crystal  symmetry  theory  remark  net magnetic moment μ [μB per atom]  experiment
HoIr  Pm-3m  MS2  4f moments left out  0.00  -
Co2FeSi  Fm-3m  HSEsol  -  1.50  saturation moment per atom 1.5 μB (L2_1, 5 K, bulk, prepared at 1000 C)
Tl2CeP2S7  P21/c  DFT-HSE06  -  0.08  -
A15 V3Sn  -  r2SCANh  in its own antiferromagnetic order  0.00  -
rock-salt EuS  Fm-3m  AM05  -  3.47  saturation moment per atom 3.44 μB (NaCl type, 0 K)
L21 Rh2MnSn  -  vdW-DF3-opt2  in its own antiferromagnetic order  0.00  saturation moment per atom 0.775 μB (L2_1)
gamma-Ni2SiO4  -  DFT-PBE  in its own antiferromagnetic order  0.00  -
filled skutterudite CaFe4Sb12  -  optB88-vdW  -  0.12  -
Eu  Im-3m  BEEF-vdW  in its own antiferromagnetic order  0.00  -
L12 LuPt3  Pm-3m  revPBE+D3  -  0.00  -
A15 V3Ge  Pm-3n  vdW-DF-cx  -  0.00  -
berthierite (FeSb2S4)  -  B3LYP  in its own antiferromagnetic order  0.00  -
B2 CoAl  -  DFT-PBEsol  -  0.00  -
KEuGeS4  P21  DFT-PBEsol  -  0.86  -
CoS2  Pa-3  PBE+U  -  0.33  saturation moment per atom 0.3033 μB (pyrite, single crystal, magnetometry)
C-type Gd2O3  -  rVV10  -  0.00  -
α-Sm  R-3m  SCAN  4f moments left out  0.00  -
Heusler Ru2MnSi  Fm-3m  HSE06+D3  in its own antiferromagnetic order  0.00  -
Th3P4-type Nd3Te4  -  DFT (LDA)  4f moments left out  0.00  -
PbFeO(BO3)  Pnma  PBE+D3  D3 may have made this false; in its own antiferromagnetic order  0.00  -
MnP-type IrSi  Pnma  revPBE  -  0.00  -
Zr5Ge3  P63/mcm  LAK  -  0.02  -
TiB  Pnma  AM05  -  0.00  -
PrRu4P12  Im-3  r2SCAN+D3  4f moments left out  0.00  -